Computed values

r²SCAN gives Y2Zn17 (R-3m) a B_0 of 95 GPa.

r²SCAN predicts that KIrSe2 (R-3m) has a total magnetic moment per atom of 0.00 μB per atom.

HSE06 gives fergusonite YNbO4 (C2/c) (temperature: 300, grain: 20) a HSE06 BTE lattice thermal conductivity κ_L in the best-conducting direction at 300 K of 5.22 W/(m·K), an orientation-averaged phonon thermal conductivity at 300 K excluding phonon-isotope scattering (BTE with the HSE06 hybrid functional) of 4.71 W/(m·K), a proportion of heat-carrying phonon scattering due to 4-phonon interactions at 300 K (Peierls-Boltzmann equation, HSE06 hybrid functional) of 8.0 %, a phonon mean free path at which the normalized cumulative κ_L reaches 0.5 (BTE with HSE06, T = 300 K) of 13.0 nm, a κ_L along a at 300 K (HSE06, BTE) of 5.18 W/(m·K) and a lattice contribution to the thermal conductivity along b at 300 K (Boltzmann transport, HSE06 hybrid functional) of 3.73 W/(m·K).

r²SCAN gives HfTi2Sb (P42/mmc) (remark: the magnetic order is undecided) a total magnetic moment per atom of 0.57 μB per atom.

r2SCAN, Reuss's bound at 300 K predicts that YFe4Al (F-43m) has a Reuss bulk modulus K_R at 300 K (r2SCAN) of 94.9 GPa.

r2SCAN's bands fitted to HSE06's (with spin-orbit coupling) gives Ca3PbSe4 (Pmmm) an energy gap E_g of the band structure used, at the HSE06+SOC level of 1.88 eV.

r2SCAN+rVV10 predicts that Sr8P5I (I-4) has a ΔE_f of -1.39 eV atom⁻¹.

PBEsol predicts that V3Al2O (P4132) (temperature: 300) has a τ_4ph⁻¹/τ_tot⁻¹ of heat-carrying modes (300 K, BTE, PBEsol) of 18.0 % and a phonon mean free path at 50% cumulative lattice thermal conductivity at 300 K (BTE, PBEsol) of 12.8 nm.

HSE06 gives SrIn2O4 (Pnma) a volume per atom of 13.2 Å³/atom. As measured, SrIn2O4 (Pnma) has a volume of 13.10 Å³/atom (diffraction).

HSE06 gives AcAlO3 (Pm-3m) a calculated bandgap of 5.59 eV.

r²SCAN predicts that CaNb4O6 (P4/mmm) has a B_0 of 202 GPa.

r2SCAN+rVV10 predicts that Na2GeS3 (P-1) has a B_0 of 25 GPa.

r2SCAN, Reuss's bound at 300 K predicts that La2Ga2Si3 (C2/m) has a Reuss bulk modulus K_R at 300 K (r2SCAN) of 68.5 GPa.

HSE06 predicts that Cu2BeGeTe4 (I-4) has a calculated min. direct gap of 1.00 eV.

r2SCAN+rVV10 gives Mg2SnGeAs4 (I-4) a volume per atom of 25.8 Å³/atom.

r2SCAN+rVV10 gives SrGe2O3 (Cmcm) a density of 4.44 g/cm³, an energy relative to competing phases of 206 meV/atom and a cohesive energy (E_coh) of 5.04 eV atom⁻¹.

r²SCAN gives the (123) SrAu2O4 surface (I41/a) (remark: may be polar) a surface formation energy of 1.57 J m-2.

Boltzmann equation in r2SCAN predicts that Ti(CO3)2 (P21/c) (remark: relaxed again to a c axis 7% shorter than its try's) has an average phonon linewidth-to-frequency ratio at 300 K from the Boltzmann transport equation with r2SCAN of 8.45 %.

r²SCAN gives the (10-10) Cu2Al3 surface (P-3m1) a workfunction of 4.51 eV.

r²SCAN gives the (10-14) surface of Gd2PtAl6Si4 (R-3m) a workfunction of 4.20 eV.

r²SCAN gives the (100) AuCd3 surface (Pm-3m) a workfunction of 3.75 eV.

a fit to the RPA's screening (on r2SCAN's bands) gives KHg2Cl5 (P21/m) an inverse screening length of 1.26 Å⁻¹.

linear response in r2SCAN gives Tm2RuZn3 (R-3m) an electron-phonon interaction constant λ of 0.42.

r²SCAN gives MnMoN2 (P63/mmc) a maximum on-site magnetic moment of 3.92 μB, a magnetization of 0.00 T and a magnetic energy difference ΔE = E_other − E_FM (lowest-energy other order) of -169 meV per magnetic atom.